Computed values

[LDA] CaFCl [#129], +1.5% biaxial strain parallel to (001), zero out-of-plane strain: electron effective mass = 0.61 m_e
[PBE] WMoP2Cl2 [P-6m2], at 6 GPa: DOS within ~0.2 eV of E_F = 0.646 states/eV per atom
[PBE] Li2MgBi [#123]: frequency of the lowest Γ-point optical mode (negative values denote imaginary frequencies) = 116.0 cm-1
[PBEsol] MgCdZn2S4 [#156], +1% biaxial strain parallel to (0001), zero out-of-plane strain: mean NN distance = 2.387 Å, shortest S–neighbor distance in the first coordination shell = 2.329 Å, maximum distance from S to its first-shell neighbors = 2.528 Å
[PBEsol] MgSc2Ga2 [P4/mbm], +1% biaxial strain in the (001) plane: calculated band-gap energy = 0.0 eV
[PBE] WC-type tantalum(III) nitride: bulk modulus B_0 = 339 GPa; vs measured: bulk modulus = 351 GPa (powder, in situ high-pressure X-ray diffraction)
[B3LYP] NaAuTe [#194], uniaxial strain ε = +1% along [0001]: calculated band-gap energy = 0.6 eV
[SevenNet-l3i5 (machine-learned potential)] Au3InBi [P2/m], -3% biaxial strain in the (001) plane: energy difference ΔE with respect to the unstrained lattice = 1.849 meV/atom, average in-plane stress (tensile positive) = -0.128 GPa
[HSE06@PBE] KAlSiO4 [P31c], -1% biaxial strain in the (0001) plane: calculated band-gap energy = 6.4 eV
[r2SCAN] ordered InSe0.75S0.25 [#221], uniaxial strain ε = +1.5% along [111]: volume = 25 Å3/atom
[LAK] osmium ditelluride [#205]: volume = 23 Å3/atom; vs measured: volume = 21.81 Å³/atom (diffraction)
[PBE] Ca2AlAsO6 [#225], at 6 GPa: electron effective mass = 0.35 m_e
[TPSS] Na2AgI3 [P-3m1]: electron effective mass = 0.25 m_e
[rev-vdW-DF2] NbTi2Si6 [#21]: DOS within ~0.2 eV of E_F = 0.312 states/eV per atom
[PBE] BAlAsSb [R3m]: formation energy = 0.0 eV atom⁻¹
[PBEsol] GaScN2 [P-4m2]: volume = 13 Å3/atom